Simulation summary

r2SCAN predicts that C_N (site 8 of 8) in AlGa3N4 (space group P3m1) (12.5% C substitution) has a lattice parameter a of 3.172 angstrom, a length of lattice vector c of 20.91 angstrom, a ⟨dNN⟩ (dopant site, 4-fold coordination) of 2.000 angstrom and a change in average atomic volume of 1.903 %.
r2SCAN predicts that Al2Fe2Ir2MnTi (space group P-4m2) (remark: doubtful) has a lattice parameter a of 4.272 angstrom and a length of lattice vector c of 5.948 angstrom.
r2SCAN predicts that Ga_Si in CSiTi2 MAX phase (12.5% Ga substitution) has a lattice parameter a of 3.051 angstrom, a length of lattice vector c of 12.86 angstrom, a ⟨dNN⟩ (dopant site, 6-fold coordination) of 2.730 angstrom and a change in average atomic volume of 0.727 %.
HSE06 gives Rh_Nb in monoclinic aluminum niobate (1/6 substitution) a lattice parameter a of 12.08 angstrom, a b-axis length of 3.771 angstrom, a length of lattice vector c of 6.421 angstrom, a ⟨dNN⟩ (dopant site, 6-fold coordination) of 1.948 angstrom and a change in average atomic volume of -0.452 %.
r2SCAN gives MnNb2Ta2 (space group I4/mmm) a lattice parameter a of 3.173 angstrom, a length of lattice vector c of 16.32 angstrom, a calculated density of 12.18 g/cc, a mean NN distance of 2.731 angstrom and a shortest interatomic distance d_min of 2.693 angstrom.
r2SCAN gives Pt_Rh (11-fold site) in AsRh6Sb3Sr (space group P-6m2) (1/18 substitution) a lattice parameter a of 7.518 angstrom, a length of lattice vector c of 4.000 angstrom, a ⟨dNN⟩ (dopant site, 11-fold coordination) of 2.884 angstrom and a change in average atomic volume of 0.428 %.
r2SCAN gives Li_V (7-fold site) in S4V5 (space group I4/m) (1/15 substitution) a lattice parameter a of 8.934 angstrom, a length of lattice vector c of 3.206 angstrom, a ⟨dNN⟩ (dopant site, 7-fold coordination) of 2.479 angstrom and a change in average atomic volume of 1.318 %.
PBEsol predicts that Fe2B2O5 (space group P-1) has a lattice parameter a of 3.062 angstrom, a b-axis length of 6.475 angstrom and a length of lattice vector c of 8.825 angstrom. Experimentally, it has a = 3.231, b = 6.157, c = 9.355 Å (single crystal, single-crystal diffraction, on the paper's own axes).
r2SCAN gives yttrium monoxide (YO) (space group R-3m) a lattice parameter a of 3.594 angstrom and a length of lattice vector c of 19.38 angstrom.
r2SCAN predicts that Hf substituting for Sc (next to 4 Au and 4 Cu) in Sc3Au2Cu (space group P-3m1) (5.56% Hf) has a lattice parameter a of 4.723 angstrom, a length of lattice vector c of 11.64 angstrom, a ⟨dNN⟩ (dopant site, 8-fold coordination) of 2.794 angstrom and a change in average atomic volume of 0.108 %.
r2SCAN predicts that A15 V3As (space group Pm-3n) has a lattice parameter a of 4.704 angstrom. As measured, V3As (Pm-3n) has a = 4.75 Å (powder).
r2SCAN gives Ta2NbVO10 (space group Amm2) a lattice parameter a of 7.007 angstrom, a b-axis length of 7.034 angstrom and a length of lattice vector c of 9.242 angstrom.
r2SCAN gives MgRh3Ti2 (space group P4/mmm) a lattice parameter a of 3.113 angstrom and a length of lattice vector c of 9.195 angstrom.
PBEsol predicts that AsH2K2P (space group P1) has a lattice parameter a of 4.987 angstrom, a b-axis length of 5.971 angstrom, a length of lattice vector c of 6.013 angstrom, a calculated density of 2.024 g/cc, a mean NN distance of 1.892 angstrom and an average P nearest-neighbor distance of 1.463 angstrom.
HSE06 gives AgO7ScV2 (space group C2) a lattice parameter a of 7.315 angstrom, a b-axis length of 8.640 angstrom and a length of lattice vector c of 4.933 angstrom.
r2SCAN gives hafnium-site vanadium (site 1 of 4) in C6Hf4NbTi (space group P3m1) (1/16 substitution) a lattice parameter a of 3.215 angstrom, a length of lattice vector c of 15.73 angstrom, a ⟨dNN⟩ (dopant site, 6-fold coordination) of 2.223 angstrom and a change in average atomic volume of -1.237 %.